Computed values

Calculations on Ge₆STe₅ (P1, no. 1) with SevenNet-0 (machine-learned potential) yield an incompressibility of 21 GPa. With PBE0, we obtain for TiGeO₄ (Cmmm, no. 65) (under 7.5 GPa) a theoretical lowest direct bandgap of 3.568 eV. With vdW-DF-cx, we obtain for CrBC (R3̄m, no. 166) a DOS within ~0.2 eV of E_F of 0.663 states/eV per atom. With RPBE, we obtain for Nb₂WMoO₈ (C2/m, no. 12) (biaxial ε_∥ = +0.8%, (100) plane) a net magnetization of 0.07 μB per atom. Calculations on Cr₂O₂Se (I4₁md, no. 109) (under 4.5 GPa) with r²SCAN yield a net magnetization of 1.03 μB per atom. Calculations on HfTiO4 (I-4m2) (+2% biaxial strain in the (001) plane, other dimensions held) with PET-OMat-S (machine-learned potential) yield a strain energy of 13.85 meV per atom and a mean in-plane stress (negative in compression) of 8.127 GPa. With PBE, we obtain for SmB₅P (P4mm, no. 99) a heat of formation of -0.13 eV atom⁻¹. As measured, AlN (F-43m) has a band gap of 5.34 eV (zinc blende, indirect). With PBE0, we obtain for 3C-AlN a theoretical energy band gap of 5.29 eV. Calculations on M'-YTaO4 (P2/c) (+3% biaxial strain in the (100) plane, other dimensions held) with PBEsol yield an electron effective mass of 1.92 m_e. Calculations on CaSbCl (Fmmm) with PBE yield a crystal density of 3.895 g/cm3, a mean NN distance of 2.844 Å, a lattice parameter a of 6.736 Å, a length of lattice vector b of 8.591 Å, a lattice parameter c of 11.63 Å and an average of the 4 shortest interatomic distances from the Cl site of 2.820 Å. With r²SCAN, we obtain for InAlN₂ (P3m1, no. 156) a heat of formation of -0.74 eV atom⁻¹. Calculations on a 2D sheet of InS (-0.75% in-plane biaxial strain) with PBEsol yield a strain energy of 1.000 meV per atom and an average in-plane stress (tensile positive) of -0.629 N/m. Calculations on CdHgTe₂ (P3m1, no. 156) (biaxial ε_∥ = -2%, (0001) plane) with PET-OMat-S+D3(BJ) (machine-learned potential) yield a lowest zone-center optical phonon frequency (negative if imaginary) of 18.05 cm-1. With PET-OMat-S (machine-learned potential), we obtain for Ga2AlP3 (P3m1) a V/N of 20.9 Å^3/atom. Measurements on WO3 (P6/mmm) find a volume of 14.99 Å³/atom (diffraction). Calculations on hexagonal WO3 (P6/mmm) with PBEsol yield a V/N of 15.1 Å^3/atom. Calculations on Co₂Ni₇Cu₁₉ (P4mm, no. 99) with PBE yield a V/N of 11.5 Å^3/atom.